First-principles data

| Formula | Symmetry | Case | Functional | Remark | Result | measured |
|---|---|---|---|---|---|---|
| Ba4P2S | I41/amd | neutral F interstitial, 28-atom cell | r2SCAN+D3(BJ) | doubtful: differences from other cells or methods may come from unequal k-meshes, smearings or other settings | largest local spin magnetic moment μ_spin 0.174 Bohr magnetons | - |
| Tb2Fe2CSi2 | C2/m | - | DFT (PBEsol) | - | a 10.40 Å; unit-cell parameter b 3.879 Å; cell parameter along the c axis 6.678 Å; D_calc 7.991 g cm⁻³; average nearest-neighbour interatomic distance 2.127 Å; interaxial angle β in the conventional cell 129.8 ° | a = 10.628, b = 3.936, c = 6.77 Å (295 K, powder X-ray diffraction, on the paper's own axes) |
| FeIr4Rh3(010) slab | C2/m | t_film = 5.4 Å | DFT (r2SCAN) | - | average nearest-neighbour interatomic distance 2.559 Å; height difference between the highest and lowest nuclei in the film 3.942 Å; minimum interatomic distance 2.522 Å | - |
| CsGaBiH(11-20) slab | P3m1 | t_film = 9.1 Å | DFT-LDA | - | CBM depth below vacuum 2.88 eV | - |
| Sr8MgIn2(001) slab | Immm | t_film = 16.1 Å | optB88-vdW | doubtful: it includes the strain energy of another functional's geometry | surface energy σ 0.53 J m⁻² | - |
| Sr3V2O8 | R-3m | Sn replacing vanadium, doped with 25% tin | r2SCAN+rVV10 | doubtful: the cell's symmetry or starting geometry may have kept it from a lower structure | largest local spin magnetic moment μ_spin 0.290 Bohr magnetons | - |
| L12 Fe3Ge | - | Be replacing Fe, site fraction 1/24 | hybrid DFT (HSE06) | doubtful | total magnetic moment per cell 65.04 Bohr magnetons | - |
| YZrPSe | R3m | - | DFT (PBEsol) | - | average DOS within approximately ±0.2 eV of the Fermi level 0.295 states/eV per atom; mean Fermi speed 3.478 10⁵ m/s | - |
| In2SeS | Imm2 | sheet, 1 layer | HISS | - | calculated minimum vertical band gap 2.988 eV; hole effective mass (harmonic mean over directions) 4.285 m₀ | - |
| SiTe | Cmc2_1 | - | SCAN+rVV10 | - | E_f 0.02 eV atom⁻¹ | - |
| HfTiGe2O8 | Imm2 | - | DFT-LDA | - | calculated electronic band gap 1.46 eV | - |
| Ni8Sn2Sb | Immm | (001) surface, 16.4 Å film | DFT-LDA | doubtful: it includes the strain energy of another functional's geometry | surface energy σ 2.23 J m⁻² | - |
| Ag3AsO4 | P-43n | Pt replacing Ag, site fraction 1/12 | DFT (PBEsol) | - | substitution energy E_sub 1.04 eV | - |
| Zr6CI12 | R-3 | - | WC | - | calculated maximum gap around the Fermi energy 1.104 eV; calculated occupied-unoccupied gap 0.282 eV | - |
| Sc2Se3 | Fddd | - | DFT (PBEsol) | - | calculated maximum gap around the Fermi energy 0.383 eV; calculated occupied-unoccupied gap 0.383 eV | band gap 2.13 eV |
| V2MoAl | P4_2/mmc | - | hybrid DFT (HSE06) | - | E_f -0.20 eV atom⁻¹ | - |
| FrLuSe2 | R-3m | - | DFT (PBEsol) | - | electron effective mass m* 0.40 m₀ | - |
| VWAsP(010) slab | Pmn2_1 | t_film = 11.4 Å | DFT-LDA | doubtful: it includes the strain energy of another functional's geometry | surface energy σ 2.44 J m⁻² | - |
| Ru2CoNi2Al5 | P4mm | - | DFT (r2SCAN) | - | a 2.948 Å; cell parameter along the c axis 14.19 Å | - |
| Ti2VN3(010) slab | P2_1/m | t_film = 4.4 Å | optB88-vdW | - | calculated electronic band gap 0.00 eV | - |
| cubic elpasolite Cs2KInCl6(110) slab | - | t_film = 11.5 Å | DFT (PBEsol) | - | IP 6.65 eV | - |
| YHOS | P2_1/m | Zr replacing Y, site fraction 1/8 | DFT (PBEsol) | - | substitution energy E_sub 2.23 eV | - |
| AgCuHgSiS4 | I-4 | - | DFT (PBEsol) | - | frequency of the lowest Γ-point optical mode (negative values denote imaginary frequencies) 32.79 1/cm | - |
| Ag3PS4 | Pmn2_1 | Ge replacing S (site 2 of 3), site fraction 1/16 | DFT-LDA | - | calculated maximum gap around the Fermi energy 0.723 eV; calculated occupied-unoccupied gap 0.723 eV | undoped Ag3PS4 (Pmn21): band gap 2.43 eV (powder, diffuse reflectance) |